Q: What does HSE06 hybrid DFT give for the PbTe₄Y₂(001) surface (C2/m, #12) (20.4 Å thick film)?
A: The calculated band gap E_g is 1.0 eV.

Task: estimate the HSE06 hybrid DFT result for the (110) surface of VS (Pnma) (6.9 Å film).
Answer: calculated band gap E_g 0.0 eV

Task: estimate the vdW-DF2 result for the Co₅Ni₂(001) surface (C2/m, #12) (5.4 Å thick film).
Answer: calculated band gap E_g 0.0 eV

Task: estimate the HSE06 hybrid DFT result for C₄Hf₂NbTi (R3m, #160).
Answer: calculated band gap E_g 0.0 eV

Task: estimate the HSE06 hybrid DFT result for the CuKO₂(100) surface (Cmcm, #63) (6.7 Å thick film).
Answer: calculated band gap E_g 2.2 eV

Q: What does r2SCAN meta-GGA give for Mg2ZrTiO6 (R3)?
A: The calculated band gap E_g is 3.9 eV.

Task: estimate the HISS result for CsS₂Sc (P6₃/mmc, #194).
Answer: calculated band gap E_g 3.1 eV

Task: estimate the HISS+SOC result for GePdPt₂ (C2/m, #12).
Answer: calculated band gap E_g 0.0 eV

Task: estimate the HSE12 result for the AlMg₂Pt(0001) surface (P6₃/mmc, #194) (12.9 Å thick film).
Answer: calculated band gap E_g 0.0 eV

Task: estimate the r2SCAN+D3(BJ)-ATM result for Cd₂Se₃Zn (Imm2, #44).
Answer: calculated band gap E_g 1.2 eV
As measured, Cd2Se3Zn (alloy, P63mc) has a band gap of 1.99 eV (295 K, photoluminescence).

Q: What does r2SCAN meta-GGA give for the CoMoNbTi(100) surface (Imm2, #44) (8.0 Å thick film) (remark: doubtful)?
A: The calculated band gap E_g is 0.0 eV.

Task: estimate the r2SCAN meta-GGA result for the AgLuTe₂(100) surface (P-42₁m, #113) (10.3 Å thick film).
Answer: calculated band gap E_g 1.0 eV